Computed values

HSE06@PBE gives YInGeSiO₇ [P1] a calculated bandgap of 4.83 eV. revPBE gives HfW₃O₈ [C2/m] (remark: doubtful: it includes the strain energy of another functional's geometry) a formation energy of -1.95 eV per atom. PBE+D3 gives Cd₂SnGeO₆ [R3] an effective mass of electrons of 0.14 m0. PBEsol gives ZrO2 [P42/nmc] (-1.6% uniaxial strain along [100]) a static k value of 54.7. When unstrained ZrO2 (tetragonal, P42/nmc) is measured, the static permittivity is 26 (ceramic, 298 K, at 100 kHz). GW (G0W0 from PBE) predicts that ordered Si₀.₅Ge₀.₅ [P3m1] ((0001)-plane biaxial strain: +0.8%) (remark: doubtful: the step to a band edge, which was taken from another method's bands, may not hold here) has a calculated direct gap Eg,dir of 0.848 eV. PBE gives Mg₂CdZnS₄ [I-42m] ((001)-plane biaxial strain: -1.2%) a cell parameter a of 5.644 Å, a cell length c of 11.45 Å, a ρ_calc of 3.229 g/cm3, an average distance from each atom to its closest neighbor of 2.411 Å, a minimum distance from Cd to its nearest neighbors of 2.558 Å and a longest Cd bond length in the first coordination shell of 2.558 Å. PBE predicts that SrZrO₃ [Imma] ((001)-plane biaxial strain: -1.6%) has a longest Zr bond length in the first coordination shell of 2.098 Å and an out-of-plane strain normal to (001) of 1.027 %. LDA predicts that PbSi₂N₄ [I-42d] has a cell volume per atom of 11.6 Å³ per atom. PBE predicts that In₅AlP₂Sb₄ [P3m1] has a formation energy of -0.12 eV per atom. r²SCAN+rVV10 gives PdLi3 [Pm-3m] a lowest optical phonon frequency at Γ (imaginary shown as negative) of 210.0 1/cm. LDA gives trigonal Te a B0 of 45 GPa. As measured, it has a bulk modulus of 22 GPa (trigonal). PBEsol predicts that Al₄PN₃ [P-43m] has a lowest optical phonon frequency at Γ (imaginary shown as negative) of 236.5 1/cm. PBEsol gives SrCd₄S₅ [R-3m] (pressurized to 3 GPa) a cell parameter a of 3.875 Å, a cell length c of 46.67 Å, a ρ_calc of 5.726 g/cm3, an average distance from each atom to its closest neighbor of 2.704 Å, a minimum distance from S to its nearest neighbors of 2.674 Å and a longest S bond length in the first coordination shell of 2.868 Å. PBE predicts that NiCuAl [P3m1] has a cell volume per atom of 12.5 Å³ per atom. LDA predicts that Ti3Pb2S2 [R-3m] has an elastic tensor component C33 of 119.2 GPa, an elastic tensor component C44 of 28.60 GPa, a Poisson's ratio (Voigt–Reuss–Hill average) of 0.288, a longitudinal sound velocity vl (polycrystalline) of 4.132 km/s, a transverse elastic wave velocity in the polycrystal of 2.256 km/s and a Debye characteristic temperature from elastic data of 276.8 K. HSE06@PBE predicts that MgLa2P2Te [P-6m2] has a calculated bandgap of 1.92 eV. LDA gives TiO₂-II [Pbcn] ((100)-plane biaxial strain: +1%) a cell volume per atom of 10.0 Å³ per atom. Experiment gives unstrained TiO2 (P42/mnm) a volume of 10.40 Å³/atom (diffraction). PBE+D3(BJ) gives HfZrSnSe₆ [P3m1] ((0001)-plane biaxial strain: -1%) a cell volume per atom of 24.4 Å³ per atom. SevenNet-0 (machine-learned potential) predicts that AuCuI₂ [R3m] (pressurized to 1.5 GPa) has a cell volume per atom of 29.9 Å³ per atom. RPBE gives wurtzite AlAs a lowest optical phonon frequency at Γ (imaginary shown as negative) of 72.92 1/cm and an average electronic part of the relative permittivity of 9.326. As measured, AlAs (F-43m) has an electronic permittivity of 8.16 (300 K). PBE gives a 2D slab of MnBr₂ (constrained to the MnCl₂ lattice) a magnetization M of 1.67 μB per atom. PBE+D3(BJ) gives SnGe₄SiN₈ [Pm] ([100] axis strained by -2.4%, remaining dimensions unchanged) an effective mass of electrons of 0.28 m0. PBEsol gives RuN [P-62m] a cell volume per atom of 10.5 Å³ per atom. PBE+D3(BJ) predicts that InTe [P-6m2] (+1.5% equibiaxial strain in (0001), other strain components zero) (remark: without LO-TO splitting) has an ω_max(Γ) of 198 1/cm. revPBE predicts that Nb₆GaPb [Pm-3] (remark: doubtful: it includes the strain energy of another functional's geometry) has a formation energy of 0.01 eV per atom. PBE gives a sheet of GeSSe (-0.8% biaxial strain in its plane) (remark: doubtful) an ionization energy of 5.70 eV. PBEsol gives tetragonal perovskite SrTaNO₂ an effective mass of electrons of 0.44 m0. PBE+D3(BJ) predicts that beta-Si₃N₄ [P6₃/m] ((11-20)-plane biaxial strain: +2.25%) has a calculated direct gap Eg,dir of 4.008 eV. Experiment gives unstrained Si3N4 (c (cubic), Fd-3m) a band gap of 4.8 eV. PBE gives Mn2OS [P21/m] (-0.8% biaxial strain in the (100) plane) a magnetization M of 0.00 μB per atom. MACE-MPA-0 (machine-learned potential) gives LaTiAl₂O₆ [R32] (constrained to the LaYAl₂O₆ lattice) a lowest optical phonon frequency at Γ (imaginary shown as negative) of -213.8 1/cm. PBE gives Pb₂HfTiO₆ [Pmm2] ((001)-plane biaxial strain: -0.8%) a lowest optical phonon frequency at Γ (imaginary shown as negative) of 33.27 1/cm, an average electronic part of the relative permittivity of 6.218 and a zero-frequency electronic refractive index (directional average) of 2.494. LDA predicts that rutile IrO₂ (+2% uniaxial deformation along [001]) has a cell volume per atom of 10.3 Å³ per atom. Experimentally, unstrained IrO2 (P42/mnm) has a volume of 10.68 Å³/atom (diffraction).